C4H12N4O7Zn (P-1): calculated and measured properties

Volume
- calculated, r²SCAN+rVV10: 8.36 Å³/atom
- lab: 8.97 Å³/atom (296 K, diffraction)